DFT results

Crystal & Space group & Case & Method & Result & lab value \\
\hline
RbZnAlAs2 & I-4m2 & - & DFT (r2SCAN) & average volume per atom 24.8 A^3/atom & - \\
AgCdGaTe3 & Cm & - & hybrid DFT (HSE06) & computed Eg (direct) 0.75 eV & - \\
Ag2CdGeTe3Se & #8 & - & r2SCAN+rVV10 & formation energy -0.20 eV/atom & - \\
CuPt-ordered Ga2AsP & - & - & r2SCAN's bands fitted to HSE06's (with spin-orbit coupling) & SOC-included HSE06 gap of the input bands 1.77 eV & - \\
KBaYMoO6 & #216 & temperature: 900, bands: hse06, carriers: electrons, doping: 19 & r2SCAN's bands fitted to HSE06's (with spin-orbit coupling) & SOC-included HSE06 gap of the input bands 3.16 eV & - \\
Ti2AlC MAX phase & - & - & DFT (r2SCAN) & formation energy -0.79 eV/atom & - \\
Be2TeSe & I-42d & - & G₀W₀@r2SCAN (with r2SCAN's spin-orbit coupling added) & computed Eg^dir (G0W0+SOC) 3.39 eV; computed direct QP gap minus fundamental QP gap (G_0W_0, SOC included) 0.00 eV & - \\
SrC6F & #187 & - & DFT (r2SCAN) & average volume per atom 10.8 A^3/atom & - \\
(NO2)SbF6 (nitronium hexafluoroantimonate) & #65 & - & r2SCAN+rVV10 & crystal density 3.62 g/cc; energy relative to the most stable decomposition products -77 meV atom⁻¹; cohesive energy 3.66 eV/atom & - \\
LaScO3 & R3c & - & PBE0 & computed Eg (direct) 6.72 eV; bandgap calculated with spin–orbit coupling (SOC) 6.70 eV; crystal density 5.78 g/cc; energy relative to the most stable decomposition products 23 meV atom⁻¹ & LaScO3 (Pnma): band gap 6.0 eV (onset of optical conductivity); LaScO3 (perovskite, Pnma): density 5.786 g/cm³ (from unit-cell volume) \\
Gd2FeIrB4 & #11 & - & hybrid DFT (HSE06) & computed Eg 0.00 eV & - \\
Ti4GeSi3 & #11 & - & DFT (r2SCAN) & modulus of rigidity 99 GPa; elastic modulus (E) 243 GPa & - \\
NaFeS2 & #33 & temperature: 300 & Boltzmann equation in the hybrid HSE06 & phonon ⟨Γ/ω⟩ at 300 K (HSE06, BTE) 5.00 %; proportion of lattice thermal conductivity due to interband phonon tunnelling at 300 K (Boltzmann transport, HSE06) 17.00 % & - \\
ScTaCN & #129 & - & DFT (r2SCAN) & net magnetization 0.00 Bohr magnetons per atom & - \\
orthorhombic lanthanum lutetium oxide & - & - & DFT (r2SCAN) & net magnetization 0.00 Bohr magnetons per atom & - \\
YIrS3 & #62 & - & DFT (r2SCAN) & formation energy -1.34 eV/atom & - \\